First-principles data

BaVN₃ [Cmcm, No. 63] | PET-OMat-S (machine-learned potential) | V/N 16.1 Å3/atom
Fr₂PdH₆ [Fm3̄m, No. 225], at 3 GPa | PET-MAD-S 1.6 (machine-learned potential) | V/N 19.3 Å3/atom
AlB₃N₄ [P4̄m2, No. 115], +3.6% biaxial strain in the (001) plane | LDA | V/N 7.1 Å3/atom
NbAsP [P4/nmm, No. 129] | r2SCAN | V/N 16.3 Å3/atom
Li₃HfZr₂Se₆ [P3̄1m, No. 162] | r2SCAN | V/N 20.1 Å3/atom
V2CrFe [Fm-3m] | LDA | V/N 11.2 Å3/atom
Ti₄SiO [P2/m, No. 10] | PBEsol | V/N 13.8 Å3/atom
IrCoZnGa [F-43m] | HSE03 | V/N 12.7 Å3/atom
Sc2InGaN4 [P3m1] | r2SCAN | V/N 14.0 Å3/atom
fcc Ir [Fm3̄m, No. 225], +0.8% uniaxial strain along [110] | r2SCAN+rVV10 | V/N 14.3 Å3/atom; vs observed: unstrained Ir (Fm-3m): volume = 14.15 Å³/atom (diffraction)
In₄AlN₂As₃ [R3m, No. 160] | HSE06 | V/N 21.7 Å3/atom
Hf₂Mn₃Ir [R3̄m, No. 166] | optPBE-vdW (remark: not the ground state; doubtful) | V/N 15.1 Å3/atom